compound	space group	case	method	calculated band gap [eV]	experimental value
Mg5 P4 Sr1	P-3m1	-	DD-RSH-CAM with spin-orbit coupling	2.09	-
Ca1 N2 Sn1	R-3m	start: r²SCAN	GW (G₀W₀@r²SCAN)	2.94	band gap = 2.3 eV (UV-vis diffuse reflectance)
cinnabar-type CdTe	-	-	G0W0 with spin-orbit coupling	1.09	CdTe (F-43m): band gap = 1.44 eV (298 K)
Sb2 Zn1	P21/c	-	HSE06	0.89	-
B2 F7 N1 O1	P1	-	HSE06	4.86	-
Ga1 O6 Sc1 Te1	P42nm	-	r2SCAN	2.68	-
Cu1 Ir4 Li3 Si4 Ti4	P-43m	-	HSE06	1.28	-
CuBe2BSe4	I-42m	-	HSE06	3.06	-
Cu1 Li1 Mo2 N4	R3m	-	r²SCAN+rVV10	0.00	-
B3 BeS	-	-	DD-RSH-CAM	4.70	band gap = 5.5 eV
Sn13O24	P42/m	-	HSE06	0.86	-
Ba1 O8 Sr2 V2	R-3m	-	HSE06	5.44	-
Cd4 Mg2 Na1 Te8 Y1	P-3m1	-	r2SCAN	1.70	-
As2 S3	R3c	-	HSE06	2.19	As2 S3 (amorphous): optical gap = 2.4 eV (optical absorption and photoconductivity)
rhombohedral Sb2Se3	-	-	G0W0 with spin-orbit coupling	0.21	Sb2Se3 (orthorhombic, Pnma): band gap = 1.2 eV (0 K, approximate)
Be1 P2 Sn1	P-4m2	-	DD-r²SCANH with spin-orbit coupling	1.18	-